Relaxed structures from a DFT study of Co on Zr's site in HfZrO4 (Cmmm)

They can include metastable forms and reference structures, such as a clean host or a free molecule. Learned potentials proposed many of the starting structures, and made any amorphous part.

A periodic cell (CoHf24O96Zr23, atomic moments summing to 1 μB), relaxed in r2SCAN with forces of up to 0.13 eV/Å left:
144
Lattice="-13.71 0 0 -6.855 -6.8707 9.7154 -6.855 6.8707 9.7154" pbc="T T T"
Hf -13.674 0 0.021
Hf -6.891 0 0.022
O -4.784 0 0.001
O -2.071 -0.001 0.001
O -11.573 0 0.15
O -8.993 -0.001 0.152
Co -10.283 -0.002 1.619
Zr -3.427 0 1.619
O -11.572 0 3.086
O -8.992 -0.001 3.089
O -15.781 0 3.238
Hf -13.674 0 3.217
Hf -6.891 0 3.218
O -4.784 0 3.238
O -13.674 -1.321 4.842
O -6.889 -1.321 4.842
Zr -10.281 0 4.76
Zr -3.427 0 4.848
O -13.674 1.321 4.842
O -6.89 1.321 4.842
O -10.283 -2.101 4.861
O -3.427 -2.114 4.857
O -10.283 2.101 4.861
O -3.427 2.113 4.857
O -11.62 0 6.427
O -8.944 0 6.426
Hf -17.137 -3.427 6.481
O -15.055 -3.422 6.474
O -12.365 -3.449 6.48
Hf -10.282 -3.444 6.473
O -8.2 -3.449 6.48
O -5.51 -3.422 6.474
O -15.786 0 6.475
Hf -13.696 0 6.465
Hf -6.868 0 6.466
O -4.778 0 6.475
Hf -17.137 3.426 6.481
O -15.055 3.422 6.474
O -12.365 3.449 6.481
Hf -10.283 3.444 6.473
O -8.2 3.449 6.48
O -5.51 3.422 6.474
O -13.746 -5.55 8.113
O -6.82 -5.55 8.112
O -17.137 -4.77 8.092
O -10.283 -4.757 8.097
Zr -13.714 -3.434 8.098
Zr -6.851 -3.434 8.097
O -17.138 -2.128 8.122
O -10.283 -2.113 8.085
O -13.706 -1.321 8.09
O -6.858 -1.321 8.09
Zr -17.137 -0.001 8.095
Zr -10.283 0 8.055
O -13.706 1.321 8.09
O -6.859 1.321 8.09
O -17.137 2.128 8.123
O -10.282 2.113 8.085
Zr -13.714 3.433 8.098
Zr -6.851 3.434 8.097
O -17.137 4.769 8.092
O -10.283 4.757 8.097
O -13.746 5.55 8.112
O -6.82 5.55 8.112
Hf -17.138 -3.495 9.722
O -19.217 -3.449 9.721
O -15.058 -3.448 9.721
O -12.364 -3.428 9.711
Hf -10.282 -3.428 9.713
O -8.201 -3.428 9.71
O -18.482 0 9.722
O -15.792 0 9.722
Hf -13.701 0 9.712
O -11.623 0 9.701
O -8.941 0 9.701
Hf -6.864 0 9.712
O -19.217 3.448 9.721
O -15.058 3.449 9.721
O -12.364 3.428 9.711
Hf -10.283 3.428 9.713
O -8.201 3.428 9.711
Hf -17.138 3.494 9.721
O -20.593 -5.544 11.335
O -13.682 -5.544 11.335
O -17.137 -4.916 11.334
O -10.282 -4.752 11.335
Zr -20.57 -3.434 11.335
Zr -13.706 -3.434 11.335
O -17.138 -2.169 11.335
O -10.283 -2.111 11.335
O -20.57 -1.321 11.335
O -13.704 -1.322 11.335
Zr -17.137 0 11.335
Zr -10.282 0 11.335
O -20.571 1.321 11.335
O -13.705 1.321 11.335
O -10.282 2.11 11.335
O -17.137 2.169 11.335
Zr -20.57 3.433 11.335
Zr -13.705 3.433 11.335
O -10.283 4.752 11.335
O -17.138 4.918 11.335
O -20.593 5.544 11.335
O -13.682 5.543 11.335
Hf -17.137 -3.495 12.947
O -19.217 -3.449 12.948
O -15.058 -3.448 12.948
O -18.483 0 12.948
O -15.792 0 12.948
O -19.217 3.448 12.948
O -15.058 3.449 12.948
Hf -17.137 3.494 12.948
O -21.911 -3.428 12.959
O -12.364 -3.428 12.959
Hf -10.283 -3.428 12.957
O -22.652 0 12.968
Hf -20.574 0 12.957
Hf -13.701 0 12.957
O -11.623 0 12.968
O -21.911 3.428 12.959
O -12.364 3.428 12.959
Hf -10.282 3.428 12.957
O -17.137 -2.129 14.547
O -17.137 2.128 14.547
Zr -20.56 -3.434 14.572
Zr -13.714 -3.434 14.572
O -23.993 -2.113 14.585
O -20.569 -1.322 14.579
O -13.706 -1.322 14.579
Zr -23.992 0 14.614
Zr -17.137 0 14.574
O -20.569 1.321 14.579
O -13.706 1.321 14.579
O -23.992 2.113 14.585
Zr -20.56 3.433 14.572
Zr -13.714 3.433 14.572
O -22.655 0 16.242
Hf -20.579 0 16.204
O -18.489 0 16.195
O -15.787 0 16.195
Hf -13.697 0 16.204
O -11.621 0 16.243
Zr -17.138 0 17.822
Zr -23.993 0 17.909

A periodic cell (CoHf24O96Zr23, charge +2, atomic moments summing to 2.7 μB), relaxed in r2SCAN with forces of up to 0.11 eV/Å left:
144
Lattice="-13.71 0 0 -6.855 -6.8707 9.7154 -6.855 6.8707 9.7154" pbc="T T T"
Hf -13.713 0.001 0.026
Hf -6.852 0.001 0.026
O -4.782 0.001 0
O -2.072 0 0.001
O -11.543 0 0.197
O -9.019 -0.001 0.194
Co -10.282 -0.004 1.62
Zr -3.427 0 1.62
O -11.544 0.001 3.043
O -9.022 -0.001 3.04
O -15.782 -0.001 3.239
Hf -13.713 0 3.212
Hf -6.851 0 3.213
O -4.782 0 3.239
O -13.66 -1.315 4.834
O -6.904 -1.314 4.833
Zr -10.284 -0.001 4.825
O -13.661 1.316 4.834
O -6.905 1.315 4.833
Zr -6.858 -3.437 4.858
O -10.282 -2.094 4.854
O -3.429 -2.112 4.86
Zr -17.137 0 4.862
O -10.281 2.093 4.854
O -3.428 2.111 4.859
O -11.617 0.001 6.439
O -8.949 -0.001 6.44
Hf -17.138 -3.436 6.46
O -15.056 -3.421 6.472
O -12.363 -3.449 6.482
Hf -10.282 -3.434 6.496
O -8.201 -3.447 6.482
O -5.508 -3.423 6.472
O -15.786 -0.001 6.474
Hf -13.7 0 6.468
Hf -6.865 0 6.468
O -4.778 0 6.474
Hf -17.137 3.436 6.459
O -15.056 3.422 6.472
O -12.363 3.449 6.483
Hf -10.282 3.435 6.494
O -8.202 3.449 6.483
O -5.508 3.421 6.472
O -13.76 -5.556 8.12
O -6.806 -5.556 8.121
O -17.137 -4.778 8.1
O -10.281 -4.759 8.095
Zr -13.714 -3.433 8.097
Zr -6.851 -3.433 8.097
O -17.138 -2.129 8.112
O -10.283 -2.109 8.092
O -13.707 -1.322 8.089
O -6.857 -1.322 8.089
Zr -17.138 -0.003 8.096
Zr -10.282 0 8.09
O -13.708 1.323 8.089
O -6.858 1.323 8.089
O -17.137 2.127 8.11
O -10.282 2.109 8.091
Zr -13.714 3.433 8.098
Zr -6.851 3.434 8.097
O -17.139 4.777 8.1
O -10.282 4.759 8.095
O -13.759 5.556 8.12
O -6.805 5.556 8.121
O -19.211 -3.452 9.725
Hf -17.137 -3.453 9.694
O -15.064 -3.45 9.725
O -12.365 -3.432 9.71
Hf -10.282 -3.431 9.717
O -8.2 -3.431 9.71
O -18.479 0.001 9.718
O -15.796 -0.001 9.718
Hf -13.704 0 9.712
O -11.628 0.001 9.708
O -8.937 0 9.708
Hf -6.861 0 9.711
Hf -17.137 3.445 9.69
O -12.365 3.431 9.71
Hf -10.282 3.432 9.717
O -8.2 3.432 9.71
O -19.21 3.451 9.726
O -15.065 3.452 9.726
O -20.587 -5.542 11.335
O -13.689 -5.542 11.335
O -17.137 -4.958 11.334
O -10.282 -4.757 11.335
Zr -20.574 -3.426 11.334
Zr -13.701 -3.425 11.334
O -17.138 -2.172 11.335
O -10.283 -2.113 11.335
O -20.567 -1.32 11.335
O -13.706 -1.32 11.335
Zr -17.137 -0.001 11.335
Zr -10.282 0 11.335
O -20.569 1.321 11.335
O -13.707 1.321 11.335
O -10.282 2.114 11.335
O -17.137 2.172 11.335
Zr -20.574 3.426 11.335
Zr -13.701 3.426 11.335
O -10.283 4.757 11.335
O -17.138 4.962 11.335
O -20.586 5.543 11.335
O -13.688 5.543 11.334
O -19.211 -3.451 12.944
O -15.064 -3.45 12.944
O -19.21 3.451 12.944
O -15.065 3.452 12.944
Hf -17.137 -3.453 12.976
O -21.91 -3.431 12.96
O -12.365 -3.432 12.96
Hf -10.283 -3.431 12.953
O -22.647 -0.001 12.962
Hf -20.571 0 12.957
O -18.479 0.001 12.952
O -15.796 -0.001 12.952
Hf -13.704 0.001 12.958
O -11.627 0.001 12.962
O -21.91 3.433 12.96
Hf -17.137 3.445 12.98
O -12.365 3.432 12.96
Hf -10.283 3.432 12.953
Zr -20.561 -3.433 14.572
Zr -13.714 -3.433 14.572
O -23.993 -2.109 14.579
O -17.138 -2.129 14.558
O -20.567 -1.322 14.581
O -13.707 -1.322 14.581
Zr -23.992 0.001 14.581
Zr -17.137 -0.002 14.574
O -20.568 1.323 14.581
O -13.708 1.323 14.581
O -23.991 2.109 14.579
O -17.137 2.127 14.559
Zr -20.561 3.433 14.573
O -22.658 -0.001 16.23
Hf -20.575 0 16.201
O -18.488 0 16.196
O -15.787 -0.001 16.196
Hf -13.699 0.001 16.202
O -11.616 0 16.23
Zr -23.991 -0.001 17.845
Zr -17.137 0 17.809

A periodic cell (CoHf12O48Zr11, charge +3, net moment 4 μB), relaxed in HSE06 with forces of up to 0.33 eV/Å left:
72
Lattice="6.855 -6.8707 0 -6.855 -6.8707 0 0 0 -9.7154" pbc="T T T"
O -1.348 -10.299 -9.709
O 1.357 -10.317 -9.708
Hf -0.001 -6.874 -9.708
O -1.348 -3.445 -9.709
O 1.356 -3.422 -9.708
Hf -0.003 -0.004 -9.685
O -2.144 -6.879 -9.557
O -4.636 -6.891 -9.471
O 0.001 -12.415 -8.08
Zr 0.006 -10.305 -8.103
O 3.424 -8.969 -8.104
O -3.431 -8.917 -8.102
O 0.031 -8.203 -8.099
Co -3.388 -6.913 -8.101
Zr 3.389 -6.867 -8.129
O 0.024 -5.543 -8.098
O -3.452 -4.795 -8.106
O 3.423 -4.757 -8.105
Zr 0.006 -3.442 -8.103
O -0.012 -1.332 -8.08
O -2.23 -6.887 -6.804
O -4.687 -6.889 -6.723
O -1.355 -10.301 -6.5
O 1.354 -10.314 -6.491
Hf 0.061 -6.874 -6.505
O 2.091 -6.868 -6.466
O 4.721 -6.866 -6.475
Hf 6.723 -6.873 -6.484
O -1.355 -3.444 -6.5
O 1.354 -3.426 -6.49
Hf 3.428 -10.192 -6.423
Hf 3.427 -3.55 -6.416
O 0.055 -12.423 -4.884
Zr -0.005 -10.306 -4.861
O -3.426 -8.943 -4.917
O -0.08 -8.188 -4.887
O -0.085 -5.558 -4.89
O -3.425 -4.799 -4.918
Zr -0.006 -3.44 -4.861
O 0.051 -1.322 -4.882
O 3.429 -8.974 -4.822
Zr 3.418 -6.872 -4.811
O 3.428 -4.766 -4.823
Zr -3.379 -6.869 -4.742
O 1.334 -10.302 -3.253
O 1.334 -3.443 -3.253
O -1.335 -10.314 -3.244
Hf -3.429 -10.235 -3.245
Hf -6.827 -6.872 -3.234
O -4.711 -6.872 -3.233
O -2.113 -6.872 -3.198
Hf 0.009 -6.872 -3.236
O 2.085 -6.868 -3.238
O 4.785 -6.868 -3.244
Hf -3.429 -3.504 -3.245
O -1.335 -3.432 -3.244
O 3.433 -8.975 -1.676
O 3.433 -4.763 -1.673
O 0.076 -12.426 -1.595
Zr 0.005 -10.309 -1.629
O -3.434 -8.964 -1.596
O -0.037 -8.198 -1.613
Zr 3.449 -6.872 -1.642
O -0.042 -5.547 -1.611
O -3.436 -4.778 -1.593
Zr 0.004 -3.437 -1.629
O 0.069 -1.32 -1.598
Zr -3.417 -6.868 -1.493
Hf 3.433 -10.2 -0.075
Hf 3.432 -3.539 -0.081
O 2.098 -6.868 -0.025
O 4.774 -6.867 -0.003

A periodic cell (CoHf12O48Zr11, charge +2, net moment 3 μB), relaxed in HSE06 with forces of up to 0.29 eV/Å left:
72
Lattice="6.855 -6.8707 0 -6.855 -6.8707 0 0 0 -9.7154" pbc="T T T"
Hf 0.001 -13.737 -9.695
O -1.356 -10.275 -9.704
Hf 0.001 -6.866 -9.695
O 1.359 -3.404 -9.703
O -4.656 -6.844 -9.5
O -2.195 -6.841 -9.502
O -0.028 -12.402 -8.099
Zr 0.01 -10.302 -8.101
O 3.429 -9.045 -8.1
O -3.426 -8.691 -8.099
O 0.026 -8.198 -8.1
Zr 3.429 -6.899 -8.101
Co -3.426 -6.738 -8.098
O 0.031 -5.532 -8.1
O -3.426 -4.917 -8.101
O 3.429 -4.728 -8.1
Zr -0.007 -3.431 -8.1
O -0.023 -1.327 -8.099
O -4.656 -6.842 -6.698
O -2.197 -6.844 -6.7
Hf 0 -13.737 -6.504
O -1.356 -10.274 -6.496
O 1.337 -10.315 -6.478
Hf 0.005 -6.866 -6.505
O 2.09 -6.876 -6.483
O 4.767 -6.876 -6.483
Hf -3.426 -3.461 -6.456
O -1.334 -3.445 -6.479
O 1.359 -3.404 -6.496
Hf 3.429 -3.522 -6.412
O 0.052 -12.415 -4.88
Zr -0.002 -10.298 -4.862
O -3.425 -8.979 -4.878
O 3.429 -9.015 -4.869
O -0.065 -8.185 -4.878
Zr -3.427 -6.891 -4.88
Zr 3.43 -6.915 -4.856
O -0.049 -5.544 -4.88
O -3.425 -4.808 -4.867
Zr 0.005 -3.428 -4.862
O 0.068 -1.315 -4.878
O 3.429 -4.777 -4.85
Hf -3.426 -10.28 -3.241
O -1.339 -10.329 -3.242
O 1.333 -10.281 -3.242
Hf -6.837 -6.863 -3.242
O -4.73 -6.884 -3.242
O -2.122 -6.884 -3.241
Hf -0.015 -6.863 -3.241
O 2.091 -6.894 -3.242
O 4.767 -6.895 -3.242
Hf -3.426 -3.474 -3.242
O 1.342 -3.459 -3.242
O -1.329 -3.41 -3.242
O 0.052 -12.415 -1.604
Zr -0.002 -10.299 -1.622
O -3.426 -8.978 -1.606
O 3.429 -9.015 -1.615
O -0.065 -8.185 -1.605
Zr -3.426 -6.891 -1.598
Zr 3.428 -6.916 -1.627
O -0.049 -5.544 -1.604
O -3.427 -4.808 -1.618
O 3.429 -4.778 -1.634
Zr 0.005 -3.427 -1.622
O 0.068 -1.314 -1.606
Hf 3.429 -3.522 -0.073
O 1.337 -10.316 -0.006
O 2.09 -6.877 -0.001
O 4.768 -6.876 -0.001
Hf -3.426 -3.461 -0.029
O -1.333 -3.444 -0.006

A periodic cell (CoHf12O48Zr11, charge +1, net moment 2 μB), relaxed in HSE06 with forces of up to 0.17 eV/Å left:
72
Lattice="6.855 -6.8707 0 -6.855 -6.8707 0 0 0 -9.7154" pbc="T T T"
Hf -6.841 -6.872 -9.696
Hf -0.015 -6.871 -9.693
O 2.085 -6.872 -9.711
O 4.768 -6.872 -9.713
O -4.676 -6.872 -9.554
O -2.189 -6.872 -9.538
O -0.026 -12.409 -8.101
Zr 0.002 -10.307 -8.1
O 3.429 -9.042 -8.1
O -3.426 -8.774 -8.1
O 0.028 -8.204 -8.099
Co -3.426 -6.881 -8.099
Zr 3.428 -6.875 -8.1
O 0.03 -5.538 -8.098
O -3.425 -4.961 -8.099
O 3.429 -4.7 -8.1
Zr 0.001 -3.436 -8.1
O -0.026 -1.334 -8.101
O -4.662 -6.872 -6.664
O -2.176 -6.871 -6.645
Hf -3.426 -10.268 -6.468
O -1.338 -10.287 -6.482
O 1.34 -10.324 -6.482
Hf -6.838 -6.872 -6.506
Hf -0.011 -6.871 -6.503
O 2.091 -6.872 -6.487
O 4.773 -6.872 -6.488
Hf -3.426 -3.485 -6.473
O -1.337 -3.455 -6.481
O 1.34 -3.418 -6.482
O 0.057 -12.422 -4.877
Zr 0.003 -10.306 -4.865
O -3.43 -8.956 -4.852
O 3.429 -8.997 -4.886
O -0.051 -8.193 -4.876
Zr -3.418 -6.872 -4.886
Zr 3.429 -6.876 -4.867
O -0.05 -5.55 -4.876
O -3.43 -4.788 -4.851
O 3.429 -4.747 -4.887
Zr 0.002 -3.436 -4.865
O 0.057 -1.32 -4.876
O -1.333 -10.338 -3.243
O 1.336 -10.276 -3.241
Hf 3.429 -10.297 -3.242
Hf -6.835 -6.871 -3.242
O -4.737 -6.872 -3.236
O -2.115 -6.872 -3.248
Hf -0.015 -6.871 -3.242
O 2.093 -6.872 -3.243
O 4.765 -6.872 -3.241
O 1.336 -3.467 -3.241
O -1.333 -3.406 -3.243
Hf 3.429 -3.446 -3.242
O 0.054 -12.421 -1.608
Zr 0.001 -10.306 -1.619
O -3.422 -8.957 -1.633
O 3.429 -8.997 -1.597
O -0.054 -8.191 -1.608
Zr -3.432 -6.873 -1.596
Zr 3.429 -6.876 -1.617
O -0.054 -5.551 -1.608
O -3.422 -4.789 -1.633
O 3.429 -4.747 -1.597
Zr 0.001 -3.436 -1.619
O 0.053 -1.322 -1.608
Hf -3.426 -10.268 -0.016
O -1.337 -10.289 -0.002
O 1.34 -10.326 -0.003
Hf -3.426 -3.485 -0.011
O -1.336 -3.453 -0.002
O 1.341 -3.416 -0.002

A periodic cell (CoHf12O48Zr11, charge +1, net moment 2 μB), relaxed in HSE06 with forces of up to 0.11 eV/Å left:
72
Lattice="6.855 -6.8707 0 -6.855 -6.8707 0 0 0 -9.7154" pbc="T T T"
O -1.353 -10.274 -9.701
Hf -6.816 -6.857 -9.696
Hf -0.032 -6.86 -9.693
O 2.086 -6.877 -9.714
O 4.768 -6.875 -9.714
O 1.357 -3.404 -9.703
O -4.688 -6.829 -9.565
O -2.175 -6.842 -9.547
O -0.03 -12.395 -8.099
Zr 0.014 -10.297 -8.1
O 3.429 -9.053 -8.1
O -3.426 -8.751 -8.1
O 0.018 -8.198 -8.098
Zr 3.43 -6.912 -8.1
Co -3.425 -6.732 -8.1
O 0.034 -5.524 -8.1
O -3.426 -4.919 -8.1
O 3.429 -4.729 -8.1
Zr -0.01 -3.426 -8.1
O -0.014 -1.327 -8.101
O -4.677 -6.841 -6.651
O -2.164 -6.829 -6.636
O -1.353 -10.274 -6.497
O 1.337 -10.323 -6.479
Hf -6.819 -6.86 -6.506
Hf -0.035 -6.857 -6.503
O 2.09 -6.875 -6.485
O 4.772 -6.877 -6.485
Hf -3.425 -3.489 -6.464
O -1.333 -3.451 -6.477
O 1.357 -3.403 -6.498
Hf 3.429 -3.518 -6.417
O 0.036 -12.408 -4.873
Zr 0.001 -10.293 -4.865
O -3.427 -8.985 -4.87
O 3.43 -9.016 -4.883
O -0.055 -8.187 -4.879
Zr -3.421 -6.888 -4.917
Zr 3.426 -6.921 -4.866
O -0.028 -5.536 -4.869
O 3.43 -4.777 -4.854
Zr 0.007 -3.425 -4.865
O 0.061 -1.316 -4.881
O -3.43 -4.795 -4.846
Hf -3.426 -10.278 -3.242
O -1.336 -10.321 -3.243
O 1.33 -10.275 -3.241
Hf -6.827 -6.864 -3.243
O -4.738 -6.884 -3.24
O -2.114 -6.884 -3.244
Hf -0.025 -6.864 -3.241
O 2.092 -6.902 -3.241
O 4.766 -6.902 -3.243
Hf -3.426 -3.463 -3.242
O 1.339 -3.45 -3.241
O -1.326 -3.404 -3.243
O 0.031 -12.407 -1.615
Zr -0.003 -10.296 -1.619
O -3.425 -8.985 -1.614
O 3.428 -9.016 -1.601
O -0.057 -8.187 -1.603
Zr -3.432 -6.888 -1.569
Zr 3.432 -6.921 -1.619
O -0.033 -5.537 -1.611
O -3.421 -4.795 -1.638
O 3.429 -4.778 -1.631
Zr 0.002 -3.422 -1.619
O 0.059 -1.316 -1.605
Hf 3.429 -3.518 -0.067
O 1.337 -10.322 -0.006
Hf -3.426 -3.489 -0.02
O -1.334 -3.452 -0.005

A periodic cell (CoHf12O48Zr11, net moment 1 μB), relaxed in HSE06 with forces of up to 0.11 eV/Å left:
72
Lattice="6.855 -6.8707 0 -6.855 -6.8707 0 0 0 -9.7154" pbc="T T T"
Hf -3.426 -10.238 -9.71
Hf -6.812 -6.872 -9.697
Hf -0.041 -6.872 -9.697
O 2.086 -6.872 -9.71
O 4.771 -6.872 -9.711
Hf -3.426 -3.507 -9.709
O -4.692 -6.872 -9.584
O -2.161 -6.873 -9.582
O -0.019 -12.408 -8.1
Zr 0.001 -10.307 -8.099
O 3.429 -9.039 -8.1
O -3.426 -8.806 -8.1
O 0.022 -8.206 -8.1
Co -3.426 -6.874 -8.1
Zr 3.429 -6.873 -8.099
O 0.022 -5.538 -8.1
O -3.426 -4.935 -8.1
O 3.429 -4.704 -8.1
Zr 0.002 -3.436 -8.099
O -0.019 -1.336 -8.1
O -4.691 -6.872 -6.619
O -2.16 -6.873 -6.616
O -1.334 -10.286 -6.481
O 1.337 -10.328 -6.481
Hf -3.426 -10.239 -6.488
Hf -6.811 -6.872 -6.503
Hf -0.04 -6.872 -6.502
O 2.086 -6.872 -6.489
O 4.773 -6.872 -6.489
Hf -3.426 -3.507 -6.489
O -1.333 -3.458 -6.481
O 1.337 -3.416 -6.481
O 0.044 -12.419 -4.874
Zr 0.002 -10.308 -4.864
O 3.429 -8.996 -4.889
O -0.04 -8.196 -4.873
Zr -3.425 -6.873 -4.909
Zr 3.43 -6.873 -4.874
O -0.041 -5.547 -4.873
O 3.43 -4.747 -4.89
Zr 0.002 -3.436 -4.864
O 0.044 -1.325 -4.874
O -3.427 -8.963 -4.845
O -3.427 -4.782 -4.845
O -1.331 -10.336 -3.242
O 1.334 -10.279 -3.242
Hf 3.429 -10.287 -3.242
Hf -6.83 -6.872 -3.242
O -4.748 -6.872 -3.241
O -2.103 -6.872 -3.243
Hf -0.021 -6.872 -3.242
O 2.092 -6.872 -3.242
O 4.766 -6.872 -3.242
O 1.334 -3.466 -3.242
Hf 3.429 -3.457 -3.242
O -1.331 -3.408 -3.242
O 0.044 -12.419 -1.61
Zr 0.001 -10.307 -1.621
O -3.425 -8.963 -1.639
O 3.428 -8.997 -1.595
O -0.04 -8.196 -1.611
Zr -3.426 -6.873 -1.576
Zr 3.429 -6.873 -1.61
O -0.041 -5.548 -1.61
O -3.425 -4.781 -1.639
O 3.429 -4.747 -1.594
Zr 0.001 -3.436 -1.62
O 0.043 -1.325 -1.611
O -1.333 -10.286 -0.003
O 1.336 -10.329 -0.003
O -1.333 -3.458 -0.003
O 1.336 -3.415 -0.003

A periodic cell (CoHf12O48Zr11, charge -2, net moment 3 μB), relaxed in HSE06 with forces of up to 0.10 eV/Å left:
72
Lattice="6.855 -6.8707 0 -6.855 -6.8707 0 0 0 -9.7154" pbc="T T T"
Hf -3.426 -10.253 -9.694
Hf -3.426 -3.491 -9.694
O -0.015 -12.406 -8.1
Zr 0.002 -10.307 -8.099
O -3.426 -8.998 -8.1
O 3.429 -8.983 -8.1
O 0.018 -8.209 -8.1
Co -3.426 -6.872 -8.1
Zr 3.429 -6.872 -8.099
O 0.018 -5.535 -8.099
O 3.429 -4.761 -8.1
O -3.426 -4.746 -8.1
Zr 0.002 -3.437 -8.099
O -0.015 -1.338 -8.1
Hf -3.426 -10.253 -6.505
O -1.327 -10.299 -6.478
O 1.33 -10.316 -6.478
Hf -6.805 -6.872 -6.484
Hf -0.047 -6.872 -6.484
O 2.097 -6.872 -6.481
O 4.761 -6.872 -6.481
Hf -3.426 -3.491 -6.505
O -1.326 -3.445 -6.478
O 1.33 -3.429 -6.478
O -4.801 -6.872 -6.421
O -2.051 -6.872 -6.42
O -0.02 -12.405 -4.856
Zr 0.001 -10.308 -4.862
O 3.429 -8.979 -4.863
O 0.023 -8.21 -4.855
Zr -3.426 -6.872 -4.925
Zr 3.429 -6.872 -4.871
O 0.023 -5.534 -4.855
O 3.429 -4.765 -4.863
Zr 0.001 -3.437 -4.862
O -0.02 -1.339 -4.856
O -3.426 -8.987 -4.849
O -3.426 -4.757 -4.849
O -1.33 -10.302 -3.242
O 1.333 -10.313 -3.242
Hf 3.429 -10.287 -3.242
Hf -6.831 -6.872 -3.242
O -4.773 -6.872 -3.242
O -2.078 -6.872 -3.242
Hf -0.021 -6.872 -3.242
O 2.094 -6.872 -3.242
O 4.765 -6.872 -3.242
Hf 3.429 -3.458 -3.242
O -1.33 -3.442 -3.242
O 1.333 -3.431 -3.242
O -0.02 -12.405 -1.629
Zr 0.002 -10.307 -1.623
O -3.426 -8.988 -1.635
O 3.429 -8.979 -1.621
O 0.024 -8.21 -1.629
Zr -3.426 -6.872 -1.559
Zr 3.429 -6.872 -1.613
O 0.024 -5.534 -1.629
O -3.426 -4.756 -1.635
O 3.429 -4.765 -1.621
Zr 0.002 -3.437 -1.623
O -0.02 -1.339 -1.629
O -4.801 -6.872 -0.063
O -2.051 -6.872 -0.063
O -1.326 -10.299 -0.006
O 1.329 -10.315 -0.006
Hf -6.805 -6.872 0
Hf -0.047 -6.872 0
O 2.097 -6.872 -0.003
O 4.761 -6.872 -0.004
O -1.326 -3.445 -0.006
O 1.329 -3.429 -0.006

A periodic cell (CoHf12O48Zr11, charge -3, net moment 2 μB), relaxed in HSE06 with forces of up to 0.21 eV/Å left:
72
Lattice="6.855 -6.8707 0 -6.855 -6.8707 0 0 0 -9.7154" pbc="T T T"
Hf -3.425 -10.256 -9.683
Hf -3.425 -3.488 -9.682
O -0.03 -12.401 -8.1
Zr 0.002 -10.308 -8.099
O -3.426 -9.05 -8.1
O 3.429 -8.964 -8.1
O 0.033 -8.213 -8.099
Co -3.426 -6.872 -8.098
Zr 3.429 -6.872 -8.1
O 0.033 -5.531 -8.099
O 3.429 -4.78 -8.099
O -3.426 -4.694 -8.1
Zr 0.002 -3.437 -8.099
O -0.03 -1.343 -8.1
Hf -3.427 -10.256 -6.516
O -1.324 -10.295 -6.478
O 1.327 -10.32 -6.477
Hf -6.823 -6.872 -6.484
Hf -0.029 -6.872 -6.482
O 2.109 -6.872 -6.477
O 4.75 -6.872 -6.477
Hf -3.426 -3.488 -6.516
O -1.324 -3.449 -6.477
O 1.327 -3.424 -6.477
O -4.863 -6.872 -6.333
O -1.99 -6.872 -6.336
Zr 0 -10.308 -4.862
O -3.425 -8.997 -4.854
O 3.43 -8.976 -4.855
Zr -3.426 -6.872 -4.947
Zr 3.429 -6.872 -4.865
O 3.43 -4.768 -4.855
O -3.425 -4.747 -4.854
Zr 0 -3.436 -4.862
O -0.053 -12.398 -4.848
O 0.054 -8.218 -4.849
O 0.054 -5.526 -4.849
O -0.053 -1.346 -4.848
O -1.33 -10.285 -3.241
O 1.334 -10.33 -3.243
Hf 3.429 -10.29 -3.243
Hf -6.818 -6.872 -3.242
O -4.785 -6.872 -3.243
O -2.067 -6.872 -3.242
Hf -0.033 -6.872 -3.243
O 2.097 -6.872 -3.243
O 4.761 -6.872 -3.241
O -1.33 -3.459 -3.241
Hf 3.429 -3.454 -3.243
O 1.333 -3.414 -3.243
O -0.051 -12.398 -1.635
Zr 0.003 -10.307 -1.623
O -3.427 -8.998 -1.63
O 3.428 -8.977 -1.629
O 0.056 -8.217 -1.635
Zr 3.429 -6.872 -1.619
O 0.056 -5.528 -1.636
O 3.428 -4.767 -1.63
O -3.427 -4.747 -1.63
Zr 0.003 -3.437 -1.622
O -0.051 -1.347 -1.635
Zr -3.427 -6.872 -1.538
O -1.989 -6.872 -0.152
O -4.861 -6.872 -0.148
O -1.323 -10.295 -0.007
O 1.327 -10.319 -0.006
Hf -6.822 -6.872 -0.001
Hf -0.029 -6.872 0
O 2.108 -6.872 -0.007
O 4.75 -6.872 -0.008
O -1.323 -3.45 -0.007
O 1.327 -3.425 -0.006
